According to DFT-PBEsol, the point defect P(N) (next to 3 Mo and 3 W) in WMo2CrN4 in P-6m2, #187 (1/16 substitution) has a substitution energy of 2.55 eV.
According to DFT (r2SCAN), the point defect Y(Sc) in NaCl-type ScS (1/27 substitution) has an electronic DOS in a window of about ±0.4 eV centered on the Fermi energy of 0.506 states/eV per atom.
At the DFT-PBEsol level, the neutral point defect Cu(i) in Zn3InFeO6 in R3m, #160 (supercell size: 33 atoms) (remark: not the ground state) shows a largest displacement of a host atom of 0.969 Å.
At the PET-OMat-S (machine-learned potential) level, the point defect Pt(Ir) in NaPbIrH6 in F-43m, #216 (1/4 substitution) shows a substitution energy of 0.62 eV.
At the hybrid DFT (HSE06) level, the point defect Co(Ti) in L12 TiPt3 in Pm-3m, #221 (1/8 substitution) (remark: doubtful) shows a substitution energy of 1.46 eV.
At the rVV10 level, Cr substituting for S in GaS in R-3m (12.5% Cr) shows a M_tot per cell of 4 μB and a maximum spin magnetic moment on a single atom of 3.655 μB.
According to rVV10, Ca2HFCl2 in P-4m2, #115 has a B0 of 54 GPa.
At the DFT-PBEsol level, a slab model of the (11-20) surface of MgSn2As2 (thickness: approx. 8 Å, indexing: ordered cell, substitution: Ge for outermost Sn) shows an average nearest-neighbor distance ⟨dNN⟩ of 2.592 Å, an out-of-plane distance between the outermost atoms of 6.176 Å and a distance from a substituted site to the nearest host atom in the film of 2.523 Å.
At the vdW-DF level, LaScTiIr2 (100) in I-4m2, #119 (d_slab = 4.3 Å) shows an electronic DOS in a window of about ±0.2 eV centered on the Fermi energy of 0.984 states/eV per atom.
According to SOGGA11, CoPt2Ni2 in I4mm has an electronic DOS in a window of about ±0.4 eV centered on the Fermi energy of 1.446 states/eV per atom, a spin polarization P close to the Fermi level of -45.22 % and a maximum spin magnetic moment on a single atom of 1.824 μB.
According to DFT-PBEsol, Au substituting for Co (site 1 of 2) in MgCo6Zn6 in C2/m (1 in 12) has a unit-cell edge length a of 9.634 Å, a cell parameter along the b axis of 8.448 Å, a unit-cell edge length c of 4.836 Å, an average of the 10 shortest interatomic distances from the doping site of 2.609 Å and a ΔV/V (per-atom volumes) of 2.572 %.
According to DFT-PBEsol, Y2MnGa3 in P63/mmc, #194 has a formation energy of -0.52 eV/atom.
According to DFT (r2SCAN), Al5P3AsSb in R3m, #160 has an atomic volume of 22.6 Å³ per atom.
According to r2SCAN+SOC, the (110) surface of La3Zn2Al in P4/mmm (13.0 Å film) has a surface energy per unit area of 0.84 J/m^2.
According to DFT-PBEsol, Mg2PtPd3 (100) in Cmmm, #65 (d_slab = 6.0 Å) has an electronic DOS in a window of about ±0.2 eV centered on the Fermi energy of 0.729 states/eV per atom.
At the HISS level, B11 TiAg (101) (d_slab = 5.4 Å) (remark: doubtful) shows an electronic DOS in a window of about ±0.2 eV centered on the Fermi energy of 0.884 states/eV per atom.
According to r2SCAN+SOC, Ti7VSi8 in Pmmm has an electronic DOS in a window of about ±0.4 eV centered on the Fermi energy of 0.577 states/eV per atom.
According to PBEsol+SOC, BaCaFeN2 (010) in C2/m, #12 (d_slab = 4.9 Å) (remark: not the ground state; doubtful: it includes the strain energy of another functional's geometry) has a surface energy per unit area of 0.61 J/m^2.
At the r2SCAN+SOC level, HfTi2C2 (11-20) in R-3m, #166 (d_slab = 7.9 Å) shows an electronic DOS in a window of about ±0.2 eV centered on the Fermi energy of 0.608 states/eV per atom.
At the PBEsol+DMFT level, Mg substituting for Sn in BaNi2SnSb in P4/nmm (25% Mg) shows a max. long-lived d moment (PM state) of 0.154 μB and a maximum equal-time d-shell moment of 0.970 μB.
At the PBEsol+D3(BJ) level, the point defect Hg(B) (site 4 of 4) in B3Si in C2/m, #12 (1/48 substitution) (remark: doubtful: the cells may be in different spin or electronic states, so their differences needn't come from the stated change) shows a calculated largest spacing between adjacent energy levels near the Fermi level of 0.427 eV and a calculated E_LUMO − E_HOMO of 0.000 eV. As measured, undoped B3Si (Imma) has a band gap of 2.0 eV (diffuse reflectance).
At the r2SCAN+rVV10 level, Ca3CrN3 in Cmcm, #63 (remark: doubtful: differences from other cells or methods may come from unequal k-meshes, smearings or other settings) shows a maximum spin magnetic moment on a single atom of 0.778 μB.
At the DFT (LDA) level, the neutral point defect V(Ca) in Ca3GeN3 in R-3, #148 (28-atom supercell, referenced to the pure elements) (remark: doubtful: it includes the strain energy of another functional's geometry) shows an E_f of 3.87 eV.
At the HSE06+D3(BJ) level, a neutral S vacancy (site 3 of 4) in Hf2ZrTaS8 in P2/m (24-atom cell) shows an electronic DOS in a window of about ±0.4 eV centered on the Fermi energy of 0.300 states/eV per atom.